Computed values

Within rev-vdW-DF2, VSeTe [P-3m1] is found to have a Fermi-level density of states of 0.210 states/eV per atom, a spin polarization around the Fermi energy of -43.94 % and a maximum spin magnetic moment on a single atom of 0.850 Bohr magnetons.
A neutral O vacancy (site 6 of 6) in MgZn2O3 [P3m1] (36-atom cell, from the pure elements) was studied in MACE-MPA-0 (machine-learned potential), where its defect formation enthalpy ΔHf equals 4.26 eV.
Within PET-OMat-S (machine-learned potential), a Sb dopant on a Si site (Sb_Si) in ordered CdGe0.5Si0.5O3 [R3] (substitution level 1/4) is found to have a substitution energy of 4.09 eV.
Within LDA, O substituting for C in Hf4C3N [Pm-3m] (1 in 12) is found to have a lattice parameter along the a axis of 4.545 Å, an average of the 6 shortest interatomic distances from the doping site of 2.329 Å and a per-atom volume change ΔV/V0 of -0.349 %.
N substituting for Se (next to 3 Nb) in WNbS2Se2 [P3m1] (1 in 8) was studied in GFN1-xTB (tight binding), where its electronic density of states near the Fermi level (within about 0.4 eV) equals 0.496 states/eV per atom.
Within HSE06@PBE, the (0 1 0) surface of ordered Ga0.75Al0.25N [Cm] (6.4 Å thin film) is found to have a theoretical minimum direct band gap of 3.191 eV. In the lab, Ga0.75Al0.25N (alloy, P63mc) shows a band gap of 3.95 eV (film, 106 nm, 300 K, spectroscopic ellipsometry).
Within PW91, Li2FeNiO4 [I-4m2] is found to have a net magnetization of 0.44 μB/atom.
Within PBE, ordered NaTa0.5Nb0.5O3 [R3] is found to have an ε∞ (isotropic average) of 3.820, a mean long-wavelength refractive index of 1.954 and a ne − no of -0.393.
Within BLYP, ordered NaCl0.6Br0.4 [C2/m] (remark: doubtful: it includes the strain energy of another functional's geometry) is found to have a ΔHf of -1.93 eV/atom.
The (0 1 0) surface of SnGeSb2Te5 [Cm] (6.1 Å thin film) was studied in PBEsol, where its γ_surf equals 0.17 J/m^2.
Within PBE, the (0 0 1) surface of body-centered cubic Au (11.6 Å thin film) is found to have an electronic density of states near the Fermi level (within about 0.2 eV) of 0.289 states/eV per atom.
A neutral N vacancy in YN [P63/mmc] (48-atom cell) was studied in r2SCAN, where its average displacement of first-nearest-neighbor atoms away from the defect site equals 0.088 Å and its greatest distance moved by any host atom equals 0.102 Å.